Simulation summary

- SnP$_{2}$Se$_{3}$S$_{3}$ (R3, #146): HSE06+D3 net spin moment 0.00 μ_B/atom
- rock-salt lutetium(III) nitride: G0W0 with the Wannier-Mott model (from r²SCAN) energy of the lowest-lying direct excitonic state at the G₀W₀+BSE level 1.50 eV
- Heusler GaPd$_{2}$Sc: PBE mean atomic volume 16.3 Å3/atom [observed: volume = 15.97 Å³/atom (diffraction)]
- bromine(III) fluoride (BrF$_{3}$) (Cmc2$_{1}$, #36): diffusion Monte Carlo on cohesion (with LDA's fixed nodes, against r²SCAN+rVV10) diffusion Monte Carlo correction to the cohesive energy -0.30 eV atom⁻¹